Simulation summary

Compound; Space group; Method; Mean atomic volume [A^3/atom]; experiment
trigonal NiRu2; P-3m1; SevenNet-0 (machine-learned potential); 13; -
rhombohedral tin dioxide; R32; PBE; 27; SnO2 (P42/mnm): volume 11.92 Å³/atom (diffraction)